First-principles data

| Crystal | Space group | Case | Functional | Remark | Result | expt. |
|---|---|---|---|---|---|---|
| sodium barium bismuth phosphide (Na₃Ba₃BiP₂) | No. 174 | - | PBEsol | - | electron effective mass 0.21 m₀ | - |
| HfTi2N3 | P-3m1 | - | PBEsol | - | ΔEf -1.9 eV/atom | - |
| carbon | No. 148 | - | Tersoff (force field) | - | elastic tensor component C44 249.8 GPa; VRH Poisson's ratio 0.177; Vickers hardness (empirical model) 52.15 GPa; polycrystalline longitudinal sound velocity 15.71 km/s; polycrystalline shear wave velocity 9.844 km/s; θD from the mean sound velocity 1818 K | C (Fd-3m): Vickers hardness = 96 GPa; C (diamond): Debye temperature = 2230 K (mostly from low-temperature calorimetry); C (diamond, Fd-3m): Poisson's ratio = 0.07 (298 K), longitudinal speed of sound = 18.2 km/s (298 K), transverse speed of sound = 12.3 km/s (derived from measured elastic constants) |
| Fe₃Ca₂Ba₂HgO₈ | No. 123 | - | PBEsol | - | net spin moment 0.5 μB per atom | - |
| platinum palladium silicide (PtPdSi₂) | No. 11 | biaxial ε∥ = -3%, (010) plane | PET-OMat-S (machine-learned potential) | - | V/N 15 Å³ per atom | - |
| CsRb₃Cl₃I | No. 221 | uniaxial [110] strain of +1% | LDA | - | hole effective mass (harmonic mean over directions) 1.062 m₀; ΔE vs. the undeformed cell 0.162 meV atom⁻¹; uniaxial stress (tension positive) 0.142 GPa | - |
| lithium manganese arsenide (LiMnAs) | No. 129 | uniaxial [110] strain of +1% | PET-OMat-S (machine-learned potential) | - | V/N 15 Å³ per atom | - |
| ZrHfPbBaO₆ | No. 47 | - | r2SCAN | doubtful | electron effective mass 0.65 m₀ | - |
| GaAgSeTe | No. 9 | (001) plane strained biaxially by +2.4%, remaining dimensions unchanged | MACE-MPA-0 (machine-learned potential) | - | ΔE vs. the undeformed cell 8.721 meV atom⁻¹; average in-plane stress (tensile positive) 1.916 GPa | - |
| Ta-Nb-Co compound TaNbCo₆ | No. 187 | - | LAK | - | average DOS within approximately ±0.2 eV of the Fermi level 0.747 states/eV per atom | - |
| vanadium chromium fluoride (VCrF₆) | - | ultrathin sheet | HSE06 | doubtful: the run may have ended in a false, metastable or unconverged electronic or spin state | WF 6.9 eV | - |
| face-centered cubic lithium | - | - | PET-OMAD-S (machine-learned potential) | - | Voigt–Reuss–Hill shear modulus 6.42 GPa; VRH Young's modulus 16.61 GPa; elastic tensor component C11 17.18 GPa; elastic tensor component C12 11.55 GPa; elastic tensor component C44 11.04 GPa; VRH Poisson's ratio 0.294 | Li (Im-3m): shear modulus = 4.24 GPa, Young's modulus = 7.82 GPa (acoustic pulse-echo); Li (bcc, Im-3m): Poisson's ratio = 0.362 (298 K, annealed) |
| GaP | F-43m | on the lattice of GaAs | HSE06 | - | calculated direct gap Eg,dir 1.395 eV | unstrained GaP (zincblende, F-43m): smallest direct gap = 2.8 eV (Γ15v to Γ1c) |
| chromium vanadate | No. 65 | -3% strain along [001], no Poisson relaxation | PBEsol | - | average DOS within approximately ±0.2 eV of the Fermi level 0.352 states/eV per atom; spin polarisation in the vicinity of the Fermi level 86.45 %; largest local magnetic moment (spin contribution) 2.192 μ_B | unstrained CrVO4 (Cmcm): ordered moment = 2.1 μB (powder, for Cr, 4.2 K, low-resolution neutron diffraction) |
| Ag3AuCu2Sn2 | Amm2 | -2.25% biaxial strain in the (001) plane, other dimensions held | PBE | - | average DOS within approximately ±0.2 eV of the Fermi level 0.255 states/eV per atom; average in-plane stress (tensile positive) -4.688 GPa | - |
| lithium metagermanate | No. 36 | (010) plane strained biaxially by +1%, remaining dimensions unchanged | PBE | - | electron effective mass 0.53 m₀ | - |
| ScSbSeTe₂ | - | ultrathin sheet, in-plane εxx = εyy = -1.2% | PBEsol | without LO-TO splitting | highest-frequency Γ mode without LO–TO splitting 253 cm⁻¹ | - |
| Co2Au | P63/mmc | at 6 GPa | r2SCAN | - | net spin moment 1.3 μB per atom | - |
| RuIrCo2 | C2/m | - | PBE | - | lattice parameter a 8.505 angstrom; unit-cell parameter b 2.638 angstrom; unit-cell parameter c 4.575 angstrom; ρ 13.52 g/cm^3; average nearest-neighbor distance 2.582 angstrom; lattice parameter β (conventional cell) 100.3 ° | - |
| yttrium gallium nitride (YGaN₂) | No. 166 | - | r2SCAN | - | calculated band gap 1.9 eV | - |
| zirconium aluminum antimonide (Zr₆AlSb) | No. 187 | at 7.5 gigapascals | rSCAN | - | V/N 20 Å³ per atom | - |
| tantalum niobium nitride (TaNb₂N₃) | No. 187 | biaxial ε∥ = +1.5%, (0001) plane | PBEsol | - | average DOS within approximately ±0.2 eV of the Fermi level 0.113 states/eV per atom; ΔE vs. the undeformed cell 11.30 meV atom⁻¹; average in-plane stress (tensile positive) 11.19 GPa | - |
| TiCo₆SiGe₅ | No. 183 | at 15 gigapascals | LDA | - | average DOS within approximately ±0.4 eV of the Fermi level 0.699 states/eV per atom; largest local magnetic moment (spin contribution) 0.001 μ_B | - |
| Gd₃CSb | No. 221 | under +2.25% shear between [110] and [001] | PBE | - | net spin moment 4.3 μB per atom | - |
| ZrBaO₂Se | No. 123 | - | PBEsol | - | V/N 19 Å³ per atom | - |
| 2H-silicon carbide | - | starting prototype: wurtzite | r2SCAN | doubtful: it includes the strain energy of another functional's geometry | E − E(R3m) 4.20 meV atom⁻¹ | - |
| Mo-Ru-Co compound Mo₄RuCo | No. 166 | - | PBEsol | - | ΔEf 0.7 eV/atom | - |
| cesium rubidium iron oxide (Cs₅RbFe₂O₅) | No. 8 | - | PBE+U | - | ΔEf -1.4 eV/atom | - |
| yttrium scandium indium nitride (YSc₂In₂N₅) | No. 44 | biaxial ε∥ = -2%, (001) plane | LDA | - | calculated direct gap Eg,dir 0.742 eV | - |
| hafnium cobalt nickel germanide (HfCo₅NiGe₆) | No. 35 | at 15 gigapascals | r2SCAN | - | average DOS within approximately ±0.4 eV of the Fermi level 0.534 states/eV per atom; spin polarisation in the vicinity of the Fermi level 7.22 %; largest local magnetic moment (spin contribution) 0.408 μ_B | - |
| tantalum tungsten carbide (TaWC₂) | No. 227 | - | PW91 | doubtful: it includes the strain energy of another functional's geometry | energy difference ΔE with respect to the R3̄m ordered configuration 0.759 meV atom⁻¹ | - |
| lanthanum bismuth telluride (LaBiTe₃) | No. 63 | - | HSE06 | doubtful: the step to a band edge, which was taken from another method's bands, may not hold here | calculated band gap 0.5 eV | - |